Highest zone-center phonon (calculated without LO-TO splitting), by material and method

BaTi2O5 (C2)
- calculated, MACE-MPA-0 (machine-learned potential): 859.2 cm⁻¹
- calculated, GGA-PBEsol: 867.2 cm⁻¹
- calculated, HSE06 hybrid DFT: 915 cm⁻¹
- calculated, r2SCAN meta-GGA: 885 cm⁻¹
- lab: 881.5 cm⁻¹ (confocal Raman)

ErFeO3 orthoferrite
- calculated, r²SCAN+U: 654 cm⁻¹
- lab: 643 cm⁻¹ (single crystal, 295 K, Raman)

KAsF6 (R-3)
- calculated, GGA-PBEsol: 655.5 cm⁻¹
- calculated, r2SCAN meta-GGA: 678 cm⁻¹
- calculated, r²SCAN+rVV10: 682 cm⁻¹
- lab: 703 cm⁻¹ (powder, infrared absorption)

tetragonal Rb2KScF6
- calculated, r2SCAN meta-GGA: 507 cm⁻¹
- lab: 506 cm⁻¹ (Raman scattering)

LiAsF6 (R-3)
- calculated, PET-OMAD-S+D3(BJ) (machine-learned potential): 671 cm⁻¹
- calculated, WC: 645.8 cm⁻¹
- calculated, GGA-PBEsol: 665.3 cm⁻¹
- calculated, PET-OMAD-S (machine-learned potential): 665.4 cm⁻¹
- calculated, GGA-PBE: 642.3 cm⁻¹
- calculated, r²SCAN+rVV10: 686 cm⁻¹
- calculated, r2SCAN meta-GGA: 685 cm⁻¹
- lab: 712 cm⁻¹ (powder, infrared absorption)

alpha-NaCoO2
- calculated, PET-OMAD-S (machine-learned potential): 578.4 cm⁻¹
- calculated, SevenNet-0 (machine-learned potential): 449.5 cm⁻¹
- calculated, PET-MAD-S 1.6+D3(BJ) (machine-learned potential): 583.2 cm⁻¹
- calculated, r²SCAN+U: 614 cm⁻¹
- calculated, DFT-LDA: 596.8 cm⁻¹
- calculated, GGA-PBE: 557.2 cm⁻¹
- calculated, GGA-PBEsol: 576.7 cm⁻¹
- calculated, PBE+U: 585.4 cm⁻¹
- lab: 586 cm⁻¹ (powder, Raman scattering)
- lab: 586.4 cm⁻¹ (alpha, three-layer hexagonal cell, powder, 300 K, Raman)

low quartz (SiO2)
- calculated, PET-OMAD-S+D3(BJ) (machine-learned potential): 1119 cm⁻¹
- calculated, r2SCAN meta-GGA: 1163 cm⁻¹
- calculated, GGA-PBEsol: 1140 cm⁻¹
- calculated, DFT-LDA: 1144 cm⁻¹
- calculated, GGA-PBE: 1137 cm⁻¹
- calculated, PET-OMat-S (machine-learned potential): 1134 cm⁻¹
- calculated, PET-MAD-S 1.6 (machine-learned potential): 1114 cm⁻¹
- calculated, non-SCC DFTB (tight binding): 1178 cm⁻¹
- lab: 1157 cm⁻¹ (1.5 K, infrared reflectivity fit)

double perovskite Ca3WO6
- calculated, r²SCANh: 828 cm⁻¹
- calculated, PET-OMat-S (machine-learned potential): 769.8 cm⁻¹
- calculated, GGA-PBEsol: 797.3 cm⁻¹
- calculated, r2SCAN meta-GGA: 812 cm⁻¹
- calculated, HSE06 hybrid DFT: 830 cm⁻¹
- calculated, HSEsol+SOC: 844.4 cm⁻¹
- lab: 811 cm⁻¹ (powder, Raman)
- lab: 810 cm⁻¹ (polycrystal, Raman)

kyawthuite (BiSbO4) (C2/c)
- calculated, revPBE: 698 cm⁻¹
- calculated, SevenNet-l3i5 (machine-learned potential): 632.8 cm⁻¹
- calculated, r2SCAN meta-GGA: 774 cm⁻¹
- calculated, HSE06 hybrid DFT: 801 cm⁻¹
- calculated, PBE0: 803 cm⁻¹
- calculated, GGA-PBEsol: 733 cm⁻¹
- calculated, DFT-LDA: 751 cm⁻¹
- calculated, GGA-PBE: 712 cm⁻¹
- lab: 783 cm⁻¹ (powder, Raman)

Te (P3121)
- calculated, rSCAN: 141.4 cm⁻¹
- calculated, HSE06 hybrid DFT: 157.4 cm⁻¹
- calculated, PET-OMat-S (machine-learned potential): 133.3 cm⁻¹
- calculated, r2SCAN meta-GGA: 142.3 cm⁻¹
- calculated, PET-MAD-S 1.6+D3(BJ) (machine-learned potential): 135.7 cm⁻¹
- calculated, DFT-LDA: 124.2 cm⁻¹
- calculated, optB88-vdW: 126.1 cm⁻¹
- calculated, GGA-PBEsol: 125.7 cm⁻¹
- lab: 141 cm⁻¹ (Raman at room temperature)
- lab: 140 cm⁻¹ (trigonal, 300 K, Raman scattering)

2H-TaS2
- calculated, rVV10: 383.5 cm⁻¹
- calculated, DFT-LDA: 402.6 cm⁻¹
- calculated, rev-vdW-DF2: 394.8 cm⁻¹
- calculated, BEEF-vdW: 385.9 cm⁻¹
- calculated, vdW-DF-C09: 399.9 cm⁻¹
- calculated, PBE+D3(BJ): 397.7 cm⁻¹
- calculated, HSE06+D3(BJ): 422 cm⁻¹
- calculated, optB88-vdW: 399.9 cm⁻¹
- lab: 404 cm⁻¹ (2H, single crystal, 300 K, Raman spectroscopy)

enstatite (MgSiO3)
- calculated, GGA-PBEsol: 1121 cm⁻¹
- calculated, r2SCAN meta-GGA: 1151 cm⁻¹
- lab: 1152 cm⁻¹ (60 K, polarised infrared reflectance)